Calculated properties

Task: estimate the B1WC result for tetragonal ScInN₂ [P-42₁m, #113] ((2+2) SL).
Answer: computed band gap 2.57 eV

Task: estimate the B3PW91 result for tetragonal SnGeO₄ [P-42₁m, #113] ((2+2) SL).
Answer: computed band gap 3.27 eV

Q: What does HSE06 hybrid DFT give for Co6NiPt [P4/mmm] (2 + 2 superlattice)?
A: The computed band gap is 0.00 eV.

Task: estimate the DD-r²SCANH result for tetragonal Ba₂MoWO₈ [I-4, #82] ((1+1) SL).
Answer: computed band gap 7.22 eV

Q: What does DFT (PBEsol) give for TaVSi4 [P4/mmm] (1 + 1 superlattice)?
A: The computed band gap is 0.00 eV.

Q: What does rSCAN give for Cr3Mo3Si2 [R32] (1 + 1 superlattice)?
A: The computed band gap is 0.00 eV.

Task: estimate the HSE06 hybrid DFT result for ZrSnSi2O8 [I-4] (1 + 1 superlattice).
Answer: computed band gap 4.82 eV

Q: What does DFT-LDA give for Ti6InSn [P21/m] (2 + 2 superlattice)?
A: The computed band gap is 0.00 eV.

Task: estimate the HSE06 hybrid DFT result for rhombohedral In₄SeS [R3m, #160] ((1+1) SL).
Answer: computed band gap 0.00 eV

Task: estimate the HSEsol result for trigonal SrCaAg₂P₂ [P-3m1, #164].
Answer: computed band gap 0.74 eV

Q: What does HSE06 hybrid DFT give for AgAu [Pmma] (1 + 1 superlattice)?
A: The computed band gap is 0.00 eV.

Task: estimate the HSE06 hybrid DFT result for tetragonal Sr₄CaCdN₂Bi₂ [P4/mmm, #123] ((2+2) SL).
Answer: computed band gap 0.00 eV

Task: estimate the HSE12 result for monoclinic MnCoFe₆Pd₂Ni₂ [Pm, #6] ((2+2) SL).
Answer: computed band gap 0.00 eV

Q: What does HSE06 hybrid DFT give for trigonal CrMoCN [P-3m1, #164]?
A: The computed band gap is 0.00 eV.

Task: estimate the WC result for tetragonal SrRhNiBiSb [P4/nmm, #129] ((1+1) SL).
Answer: computed band gap 0.00 eV

Q: What does HSE06 hybrid DFT give for monoclinic BaCaZrPbO₆ [C2/m, #12] ((2+2) SL)?
A: The computed band gap is 3.74 eV.

Q: What does r²SCAN-L give for tetragonal PdPtNi₂Ge₂ [P4mm, #99] ((1+1) SL)?
A: The computed band gap is 0.00 eV.

Q: What does PBEsol+DMFT give for tetragonal VFePt₂ [P4/mmm, #123]?
A: The computed band gap is 0.00 eV.

Q: What does DFT (PBEsol) give for tetragonal Ti₈VMo [P4/n, #85] ((2+2) SL)?
A: The computed band gap is 0.00 eV.

Task: estimate the rMS-RPBEl result for orthorhombic Ag₅Pd₅Sn₂ [Pmma, #51] ((2+2) SL).
Answer: computed band gap 0.00 eV

Task: estimate the r²SCAN+rVV10 result for tetragonal Ti₂Ta₂NbWCo₂ [P-4m2, #115] ((1+1) SL).
Answer: computed band gap 0.00 eV

Task: estimate the HSE06 hybrid DFT result for orthorhombic TaMoRu₂Si₂ [Pmm2, #25] ((2+2) SL).
Answer: computed band gap 0.00 eV

In the lab, AgAlO2 (Pna21) shows a band gap of 2.95 eV (powder).
Task: estimate the DFT (PBEsol) result for 2H-AgAlO₂.
Answer: computed band gap 1.53 eV

Task: estimate the HSEsol result for RuPSe [P21/c].
Answer: computed band gap 0.93 eV